Simulation summary

HZO [C2/m] by PBEsol (remark: doubtful: it includes the strain energy of another functional's geometry) => E_form -3.51 eV/atom
Fe3Co3Si2 [R3m], -1.5% biaxial strain in the (0001) plane by LDA (remark: doubtful) => electronic DOS in a window of about ±0.2 eV centered on the Fermi energy 0.389 states/eV per atom, spin polarization near EF 8.21 %
rutile magnesium fluoride [P42/mnm], relaxed from the Pnnm structure by PBE => theoretical direct band gap 6.838 eV [lab value: band gap = 12.4 eV (reflectance)]
α-manganese sulfate, ISPIN = 1 by PBEsol => mean atomic volume 9.7 Å³ per atom [lab value: MnSO4 (Cmcm): volume = 12.09 Å³/atom (diffraction)]
LaCo3B4O12 [R32], under biaxial strain of +3% in the (0001) plane, other dimensions fixed by PBEsol => electron effective mass m* 1.62 m_0
WC [R3m], -1.2% biaxial strain in the (0001) plane by rev-vdW-DF2 => lattice parameter a 2.918 angstrom, cell parameter along the c axis 16.77 angstrom, theoretical density 15.78 g/cm³, average nearest-neighbor distance ⟨dNN⟩ 2.180 angstrom, smallest first-neighbour distance of carbon 2.165 angstrom, maximum first-shell bond length around carbon 2.202 angstrom [lab value: unstrained WC (hexagonal, P-6m2): density = 15.8 g/cm³ (X-ray density)]
platinum nickel germanide Pt4Ni2Ge3 [Amm2] by PBE => E_form -0.35 eV/atom
Sn5Ge3O8 [Imm2] by rVV10 => electron effective mass m* 0.31 m_0
vanadium iron oxide V7FeO12 [Cm] by PBE+U => maximum spin magnetic moment on a single atom 3.750 μB
In-La compound In3La [P4/mmm], in the Li3La lattice by r2SCAN => G_VRH 22.72 GPa, aggregate Young's modulus Y (VRH) 58.72 GPa, C11 96.08 GPa, C12 62.09 GPa, C13 25.00 GPa, C33 50.50 GPa
scandium indium aluminum nitride ScInAlN3 [Cc] by HSEsol => theoretical VBM–CBM gap 3.39 eV
InGaPAs [R3m], under biaxial strain of +2% in the (0001) plane, other dimensions fixed by PBE => average nearest-neighbor distance ⟨dNN⟩ 2.488 angstrom, smallest first-neighbour distance of gallium 2.398 angstrom, maximum first-shell bond length around gallium 2.564 angstrom
Mo4S5SeTe2 [Cm] by SCAN => theoretical direct band gap 0.733 eV
Hf4TaC5 [I4/mmm] by MACE-MPA-0 (machine-learned potential) => C44 208.8 GPa, Poisson's ratio (Voigt–Reuss–Hill average) 0.211, polycrystalline longitudinal sound velocity 6.797 km s⁻¹, transverse acoustic velocity vT in polycrystalline form 4.115 km s⁻¹, θD from elastic constants 587.8 K
TiN [Fm-3m], at 9 GPa by PBE => C44 171.0 GPa, Poisson's ratio (Voigt–Reuss–Hill average) 0.233, polycrystalline longitudinal sound velocity 10.32 km s⁻¹, transverse acoustic velocity vT in polycrystalline form 6.084 km s⁻¹, θD from elastic constants 954.4 K [lab value: TiN (B1, Fm-3m) at ambient pressure: Debye temperature = 636 K (calorimetric, computed per mole of metal atoms, not per mole of all atoms, low-temperature specific heat); TiN (Fm-3m) at ambient pressure: Poisson's ratio = 0.22, longitudinal speed of sound = 9.4 km/s (Brillouin scattering), transverse speed of sound = 5.72 km/s (Brillouin scattering); TiN (cubic, Fm-3m) at ambient pressure: C44 = 163 GPa]
zincblende tin carbide by LDA (remark: without LO-TO splitting) => highest Γ-point phonon frequency 566 cm-1
cobalt chloride, 2D slab, in-plane uniaxial ε = +0.5%, ⊥ shortest lattice translation by HSEsol => theoretical VBM–CBM gap 3.96 eV
Cd4SSeTe2 [R3m] by PET-OMat-S+D3(BJ) (machine-learned potential) => minimum optical phonon frequency ω_min at the Γ point (imaginary modes negative) 21.24 cm-1
rhombohedral antimony [R-3m], pressurized to 1 GPa by PBE (remark: doubtful: the k-mesh, or the interpolation on it, may be too coarse) => electronic DOS in a window of about ±0.2 eV centered on the Fermi energy 0.063 states/eV per atom
γ'-molybdenum monocarbide by PBE => electronic DOS in a window of about ±0.2 eV centered on the Fermi energy 0.347 states/eV per atom
WSi4C5 [R3m] by PBEsol => theoretical density 5.464 g/cm³, average nearest-neighbor distance ⟨dNN⟩ 1.899 angstrom, lattice parameter a 3.086 angstrom, cell parameter along the c axis 39.38 angstrom, mean W-site bond distance (CN = 4) 2.040 angstrom
Co6GeSi [P4/mmm] by PBE => mean atomic volume 11.0 Å³ per atom
titanium platinum telluride TiPtTe4 [P2/m], pressurized to 6 GPa by WC => net spin moment 0.00 μ_B/atom
Mn-Sn compound MnSn [P213], in the MnGe lattice by PBEsol => average nearest-neighbor distance ⟨dNN⟩ 2.440 angstrom, mean Sn-site bond distance (CN = 13) 2.689 angstrom
rocksalt calcium selenide by B3PW91 => theoretical VBM–CBM gap 3.42 eV [lab value: band gap = 3.85 eV (NaCl type, single crystal, 2 K, indirect, X conduction band to Γ valence band)]
manganese thiochromite [C2/m] by PBEsol => maximum spin magnetic moment on a single atom 3.648 μB [lab value: MnCr2S4 (Fd-3m): ordered moment = 4.7 μB (for Mn, at 4.2 K, by neutron diffraction)]
tantalum carbide [P63/mmc], wurtzite-type initial configuration by r2SCAN+rVV10 => electronic DOS in a window of about ±0.2 eV centered on the Fermi energy 0.397 states/eV per atom, Fermi-surface average of vF 6.607 10⁵ m/s, energy relative to the rock-salt phase 185.8 meV per atom
Fe4AsP [P4mm], under biaxial strain of +2.4% in the (001) plane, other dimensions fixed by PBEsol => average nearest-neighbor distance ⟨dNN⟩ 2.277 angstrom, smallest first-neighbour distance of iron 2.243 angstrom, maximum first-shell bond length around iron 2.731 angstrom
Si4C [Cm], -0.5% biaxial strain in the (0001) plane by GFN1-xTB (tight binding) => mean atomic volume 17.3 Å³ per atom
TaSi3C4 [P3m1], +3% uniaxial strain along [11-20] by r2SCAN => mean transverse normal strain -0.525 %
MnS [Cmc21] by PBEsol (remark: doubtful) => harmonic average of the effective mass of holes over crystal directions 1.224 m_0
manganese cobalt germanide MnCo2Ge [Fm-3m] by PW91 => electronic DOS in a window of about ±0.2 eV centered on the Fermi energy 0.308 states/eV per atom, Fermi-surface average of vF 5.249 10⁵ m/s, spin polarization near EF 98.63 %, maximum spin magnetic moment on a single atom 2.957 μB [lab value: ordered moment = 3.61 μB (for Mn, spin moment, neutron scattering)]